Simulation summary

Calculations on Cd2Zn2SSe3 [R3m] with r²SCAN yield a lattice constant a of 4.104 Å, a lattice constant c of 40.91 Å, a density of 5.214 g/cm³ and a mean distance to the nearest neighbour of 2.499 Å.
Calculations on BaAl2O4 [P6322] with HSE yield a lattice constant a of 5.209 Å, a lattice constant c of 8.888 Å, a density of 4.059 g/cm³, a mean distance to the nearest neighbour of 1.909 Å, a shortest distance from Ba to its first shell of neighbours of 2.889 Å and a longest distance from Ba to its first shell of neighbours of 3.008 Å. In the lab, it shows a = 5.224, c = 8.795 Å. In the lab, BaAl2O4 (P63) shows a density of 3.99 g/cm³.
Calculations on TaPdTe4 [Cm] (-0.5% biaxial strain in the (100) plane) with r²SCAN+rVV10 yield a lattice constant a of 14.16 Å, a lattice constant b of 3.799 Å, a lattice constant c of 6.455 Å, a density of 8.308 g/cm³, a mean distance to the nearest neighbour of 2.706 Å and a shortest distance from Pd to its first shell of neighbours of 2.715 Å.
Calculations on Pd3Cu3Ga2 intermetallic [Pmmm] with r²SCAN yield a lattice constant a of 3.832 Å, a lattice constant b of 3.911 Å, a lattice constant c of 7.154 Å, a density of 10.06 g/cm³ and a mean distance to the nearest neighbour of 2.611 Å.
Calculations on cobalt vanadium oxide (CoVO4) [Cmmm] (+1% (100) biaxial strain) with r²SCAN yield a lattice constant a of 6.143 Å, a lattice constant b of 6.309 Å, a lattice constant c of 2.857 Å, a density of 5.215 g/cm³, a mean distance to the nearest neighbour of 1.875 Å and a shortest distance from O to its first shell of neighbours of 1.862 Å.
With HSE, we obtain for Ru2As2TeSe [P-1] (at a pressure of 4 GPa) a lattice constant a of 6.139 Å, a lattice constant b of 6.151 Å, a lattice constant c of 6.218 Å, a density of 8.603 g/cm³, a mean distance to the nearest neighbour of 2.438 Å and a shortest distance from Ru to its first shell of neighbours of 2.369 Å.
Calculations on niobium molybdenum nitride (NbMoN2) [R-3m] with r²SCAN yield a lattice constant a of 3.137 Å, a lattice constant c of 14.70 Å, a density of 8.624 g/cm³, a mean distance to the nearest neighbour of 2.185 Å, a shortest distance from Mo to its first shell of neighbours of 2.191 Å and a longest distance from Mo to its first shell of neighbours of 2.191 Å.
Calculations on ScO2 [C2/m] (-1.2% biaxial strain in the (001) plane) with HSE yield a lattice constant a of 6.474 Å, a lattice constant b of 3.323 Å, a lattice constant c of 5.809 Å, a density of 4.111 g/cm³, a mean distance to the nearest neighbour of 1.866 Å and a shortest distance from O to its first shell of neighbours of 1.420 Å.
Calculations on C12H8O4S4 [C222_1] (+2.4% (001) biaxial strain) with r²SCAN+D3(BJ) yield a lattice constant a of 4.031 Å, a lattice constant b of 30.48 Å, a lattice constant c of 10.15 Å, a density of 1.834 g/cm³, a mean distance to the nearest neighbour of 1.263 Å and a shortest distance from O to its first shell of neighbours of 0.973 Å. Experimentally, C12H8O4S4 (C2221) has a = 3.999, b = 29.96, c = 10.493 Å (293 K, diffraction, on the paper's own axes).
With HSE, we obtain for HgCu2SiS2TeSe [P1] (-4.5% (001) biaxial strain) a lattice constant a of 5.460 Å, a lattice constant b of 5.468 Å, a lattice constant c of 6.874 Å, a density of 6.044 g/cm³, a mean distance to the nearest neighbour of 2.295 Å and a shortest distance from Te to its first shell of neighbours of 2.488 Å.
With r²SCAN, we obtain for BaRuPtO6 [P-31c] a lattice constant a of 5.278 Å, a lattice constant c of 11.28 Å, a density of 6.461 g/cm³ and a mean distance to the nearest neighbour of 2.023 Å.
Calculations on tungsten gallium carbide (W3GaC2) [P6_3/mmc] (at a pressure of 8 GPa) with r²SCAN yield a lattice constant a of 3.038 Å, a lattice constant c of 18.09 Å, a density of 14.83 g/cm³, a mean distance to the nearest neighbour of 2.215 Å, a shortest distance from C to its first shell of neighbours of 2.097 Å and a longest distance from C to its first shell of neighbours of 2.174 Å.
With r²SCAN, we obtain for Ti2AlN [P63/mmc] a lattice constant a of 2.977 Å, a lattice constant c of 13.62 Å, a density of 4.344 g/cm³ and a mean distance to the nearest neighbour of 2.263 Å. Experimentally, Ti2AlN (P63/mmc) has a = 2.99, c = 13.61 Å and a density of 4.31 g/cm³ (H phase, 298 K, from X-ray lattice parameters).
Calculations on C2I4O2Pt2 [C2/c] (+1.6% (010) biaxial strain) with r²SCAN+D3(BJ) yield a lattice constant a of 10.83 Å, a lattice constant b of 8.812 Å, a lattice constant c of 13.23 Å, a density of 5.403 g/cm³, a mean distance to the nearest neighbour of 1.879 Å and a shortest distance from O to its first shell of neighbours of 1.137 Å.
Calculations on RhCo5Ni4 intermetallic [P3m1] with GGA-PBEsol yield a lattice constant a of 2.499 Å, a lattice constant c of 20.00 Å, a density of 9.709 g/cm³, a mean distance to the nearest neighbour of 2.435 Å, a shortest distance from Ni to its first shell of neighbours of 2.429 Å and a longest distance from Ni to its first shell of neighbours of 2.586 Å.
Calculations on Zn2Cd2Se3Te [P3m1] with GGA-PBEsol yield a lattice constant a of 4.186 Å, a lattice constant c of 13.96 Å, a density of 5.646 g/cm³ and a mean distance to the nearest neighbour of 2.546 Å.
Calculations on Rh3IrAl4 intermetallic [P4/mmm] with r²SCAN yield a lattice constant a of 2.980 Å, a lattice constant c of 11.94 Å, a density of 9.537 g/cm³, a mean distance to the nearest neighbour of 2.579 Å, a shortest distance from Al to its first shell of neighbours of 2.575 Å and a longest distance from Al to its first shell of neighbours of 2.595 Å.
With r²SCAN, we obtain for Nb2Ru3 intermetallic [I4/mmm] a lattice constant a of 3.179 Å, a lattice constant c of 15.48 Å, a density of 10.38 g/cm³ and a mean distance to the nearest neighbour of 2.628 Å.
With HSE, we obtain for CdPbSTe [R3m] (at a pressure of 0.5 GPa) a lattice constant a of 4.241 Å, a lattice constant c of 41.39 Å, a density of 7.409 g/cm³, a mean distance to the nearest neighbour of 2.940 Å, a shortest distance from Cd to its first shell of neighbours of 2.802 Å and a longest distance from Cd to its first shell of neighbours of 3.035 Å.
With r²SCAN, we obtain for Hf3Zr2VN6 [P3m1] (-1% biaxial strain in the (0001) plane) a lattice constant a of 3.074 Å, a lattice constant c of 16.30 Å, a density of 10.62 g/cm³, a mean distance to the nearest neighbour of 2.221 Å, a shortest distance from Hf to its first shell of neighbours of 2.230 Å and a longest distance from Hf to its first shell of neighbours of 2.263 Å.
Calculations on ordered In0.6Sc0.4N [C2/m] with r²SCAN yield a lattice constant a of 10.71 Å, a lattice constant b of 3.268 Å, a lattice constant c of 7.979 Å, a density of 6.859 g/cm³, a mean distance to the nearest neighbour of 2.278 Å and a β of the conventional cell of 119.0 °.
Calculations on Sr2GeO4 [Fddd] (+1.6% uniaxial strain along [100]) with r²SCAN yield a lattice constant a of 6.693 Å, a lattice constant b of 10.44 Å, a lattice constant c of 13.02 Å, a density of 4.555 g/cm³, a mean distance to the nearest neighbour of 1.976 Å and a shortest distance from O to its first shell of neighbours of 1.774 Å.
With r²SCAN+D3(BJ), we obtain for C16H8Br8GaS4Se8 [C2/c] a lattice constant a of 38.40 Å, a lattice constant b of 7.151 Å, a lattice constant c of 13.04 Å, a density of 3.283 g/cm³, a mean distance to the nearest neighbour of 1.565 Å and a β of the conventional cell of 109.4 °. Measurements on it find a = 38.506, b = 7.214, c = 13.084 Å (293 K, X-ray diffraction, on the paper's own axes).
With GGA-PBEsol, we obtain for cesium chromium telluride (CsCrTe2) [R3m] (+0.5% (0001) biaxial strain) a lattice constant a of 4.146 Å, a lattice constant c of 25.22 Å, a density of 5.838 g/cm³, a mean distance to the nearest neighbour of 2.990 Å, a shortest distance from Te to its first shell of neighbours of 2.756 Å and a longest distance from Te to its first shell of neighbours of 2.764 Å.